First-principles data

| Crystal | Space group | System | experiment | Theory | Remark | Result |
|---|---|---|---|---|---|---|
| ordered MgGe0.5Si0.5O3 | R3 | indium replacing silicon, 1 in 4 | - | PBE+D3(BJ) | - | computed maximum gap around the Fermi energy 3.584 eV; computed HOMO-LUMO gap 0.000 eV |
| GaN | P63mc | neutral Ga vacancy, under +4.5% of biaxial strain in the (0001) plane, 36-atom cell | undoped GaN (2H, P63mc): band gap = 3.4 eV | HSE06@PBE | - | computed maximum gap around the Fermi energy 0.551 eV; computed HOMO-LUMO gap 0.257 eV; total spin moment ms of the cell 2.999 μ_B; highest spin moment of any atom 0.240 μ_B |
| ordered Ga0.5Al0.5N | R3m | neutral gallium on the aluminum site, 28-atom cell | - | HSE06@PBE | - | computed maximum gap around the Fermi energy 3.974 eV; computed HOMO-LUMO gap 3.974 eV |
| ordered Ga1.5Al0.5O3 | Cm | - | Ga1.5Al0.5O3 (alloy, monoclinic beta, C2/m): band gap = 5.15 eV (film, XPS energy loss onset) | DFT (PBE) | - | computed maximum gap around the Fermi energy 2.716 eV; computed HOMO-LUMO gap 2.716 eV |
| willemite-II Si3N4 | I-43d | oxygen replacing nitrogen, 6.25% O | undoped Si3N4 (amorphous): band gap = 5.0 eV (approximate value) | HSEsol | - | computed maximum gap around the Fermi energy 4.914 eV; computed HOMO-LUMO gap 0.000 eV |
| AlGa2As3 | P3m1 | - | - | DFT (PBE) | - | computed maximum gap around the Fermi energy 0.680 eV; computed HOMO-LUMO gap 0.680 eV |
| WO3 | P4/nmm | neutral O vacancy (next to 2 W), under -1% of biaxial strain in the (001) plane, 32-atom cell | undoped WO3 (phase not stated): band gap = 2.7 eV (indirect, approximate) | DFT (PBE) | - | computed maximum gap around the Fermi energy 1.057 eV; computed HOMO-LUMO gap 0.000 eV |
| γ-SnF2 | P41212 | Sb substituting for Sn, 1 in 8 | - | PBE0@PBE | - | computed maximum gap around the Fermi energy 2.228 eV; computed HOMO-LUMO gap 1.907 eV; total spin moment ms of the cell 1 μ_B; highest spin moment of any atom 0.265 μ_B |
| β-Ge3N4 | - | neutral nitrogen vacancy defect (site 1 of 2), 28-atom cell | - | DFT (PBE) | - | computed maximum gap around the Fermi energy 1.368 eV; computed HOMO-LUMO gap 0.000 eV |
| Ga2In5P7 | Cm | lead replacing indium (site 3 of 3), 1 in 10 | - | SCAN | - | computed maximum gap around the Fermi energy 0.610 eV; computed HOMO-LUMO gap 0.000 eV |
| zinc blende Si0.5Ge0.5 | - | gallium replacing silicon, 3.7% Ga | Si0.5Ge0.5 (alloy, amorphous): optical gap = 1.43 eV (film, hydrogenated a-Si,Ge:H, about 50 at.% Ge, magnetron sputtered, Tauc plot) | AM05 | - | computed maximum gap around the Fermi energy 0.464 eV; computed HOMO-LUMO gap 0.000 eV |
| ordered Mg0.5Zn0.5O | P3m1 | neutral magnesium vacancy defect, 36-atom cell | Mg0.5Zn0.5O (alloy): band gap = 4.5 eV (film, metastable solid solution) | DFT (PBEsol) | - | computed maximum gap around the Fermi energy 1.819 eV; computed HOMO-LUMO gap 0.000 eV |
| ordered In1.5Al0.5O3 | R3 | neutral indium on the aluminum site, 40-atom cell | - | HSE06@PBE | - | computed maximum gap around the Fermi energy 3.449 eV; computed HOMO-LUMO gap 3.449 eV |
| ordered Ta1.5Nb0.5O5 | Pm | - | - | DFT (PBEsol) | - | computed maximum gap around the Fermi energy 2.757 eV; computed HOMO-LUMO gap 2.757 eV |
| ordered Sc0.75Al0.25N | I4/mmm | oxygen replacing nitrogen (next to 1 Al and 5 Sc), 1 in 16 | - | WC | - | computed maximum gap around the Fermi energy 0.410 eV; computed HOMO-LUMO gap 0.000 eV |
| W2Se3S | Cm | Nb substituting for W (site 1 of 3), 25% Nb | - | r2SCAN+rVV10 | - | computed maximum gap around the Fermi energy 0.965 eV; computed HOMO-LUMO gap 0.000 eV |
| CdZnIn4O8 | I-4m2 | Cl substituting for O (next to 3 In and 1 Zn), 1 in 16 | - | r2SCAN meta-GGA | - | computed maximum gap around the Fermi energy 1.430 eV; computed HOMO-LUMO gap 0.000 eV |
| ZrSe2 | P21/c | nitrogen replacing selenium (4-fold site), 1 in 16 | undoped ZrSe2 (P-3m1): band gap = 1.2 eV | r2SCAN+rVV10 | - | computed maximum gap around the Fermi energy 0.960 eV; computed HOMO-LUMO gap 0.000 eV |
| MnS | I-4m2 | - | MnS (α, Fm-3m): ordered moment = 5 μB (for Mn, 4.2 K) | HSE06 hybrid DFT | - | computed maximum gap around the Fermi energy 3.419 eV; computed HOMO-LUMO gap 3.419 eV; highest spin moment of any atom 4.250 μ_B |
| Al2PAs | Cm | Ge substituting for As (site 2 of 2), 1 in 12 | - | DFT (PBE) | - | computed maximum gap around the Fermi energy 1.098 eV; computed HOMO-LUMO gap 0.000 eV |
| TiGeO4 | Cmmm | - | - | HSE06 hybrid DFT | - | computed maximum gap around the Fermi energy 2.913 eV; computed HOMO-LUMO gap 2.913 eV |
| NaGaS2 | I-42d | - | - | HSE06@PBE | - | computed maximum gap around the Fermi energy 3.620 eV; computed HOMO-LUMO gap 3.620 eV |
| ordered In0.6Al0.4P0.6As0.4 | Cm | - | - | PBE+D3(BJ) | - | computed maximum gap around the Fermi energy 0.699 eV; computed HOMO-LUMO gap 0.699 eV |
| Zn2MgO3 | P3m1 | neutral magnesium on the zinc site (site 3 of 4), 36-atom cell | Zn2MgO3 (alloy, P63mc): band gap = 3.99 eV (film, optical transmission) | PBE0@PBE | - | computed maximum gap around the Fermi energy 3.991 eV; computed HOMO-LUMO gap 3.991 eV |
| InGaN2 | P3m1 | neutral Ga vacancy (site 1 of 2), 32-atom cell | In0.5Ga0.5N (alloy, wurtzite, P63mc): band gap = 1.75 eV (film, 295 K, optical absorption) | HSE06+D3(BJ) | doubtful | computed maximum gap around the Fermi energy 0.933 eV |
| InGa2P3 | Cm | Sn substituting for P (next to 3 Ga and 1 In), under -3.6% of biaxial strain in the (11-20) plane ({110} on the underlying cubic axes), 1 in 12 | - | r2SCAN meta-GGA | - | computed maximum gap around the Fermi energy 0.289 eV; computed HOMO-LUMO gap 0.000 eV |
| Si2GeN4 | P21/m | carbon replacing nitrogen (site 3 of 4), 1 in 16 | - | HSE06@PBE | - | computed maximum gap around the Fermi energy 2.593 eV; computed HOMO-LUMO gap 1.976 eV; total spin moment ms of the cell 1 μ_B; highest spin moment of any atom 0.238 μ_B |
| SiC | R-3m | gallium replacing silicon, 7.14% Ga | undoped SiC (4H, P63mc): band gap = 3.2 eV (scanning tunnelling spectroscopy) | PBE+D3 | - | computed maximum gap around the Fermi energy 0.219 eV; computed HOMO-LUMO gap 0.000 eV |
| ordered PbS0.5Se0.5 | R-3m | neutral sulfur vacancy defect, under +1.5% of biaxial strain in the (0001) plane ({111} on the underlying cubic axes), 28-atom cell | undoped PbS0.5Se0.5 (alloy, Fm-3m): band gap = 0.33 eV (300 K) | DFT (PBEsol) | - | computed maximum gap around the Fermi energy 0.308 eV; computed HOMO-LUMO gap 0.308 eV |
| Al4ScYN6 | Cm | germanium replacing nitrogen (site 2 of 4), 1 in 18 | - | DFT (PBE) | - | computed maximum gap around the Fermi energy 1.033 eV; computed HOMO-LUMO gap 0.378 eV |
| zinc blende ZnS | F-43m | - | band gap = 3.6 eV (β, 0 K) | HSE06@PBE | - | computed maximum gap around the Fermi energy 3.386 eV; computed HOMO-LUMO gap 3.386 eV |
| WS2 | - | bromine replacing sulfur in a sheet, 1 in 24 | - | r2SCAN meta-GGA | - | computed maximum gap around the Fermi energy 1.761 eV; computed HOMO-LUMO gap 0.000 eV |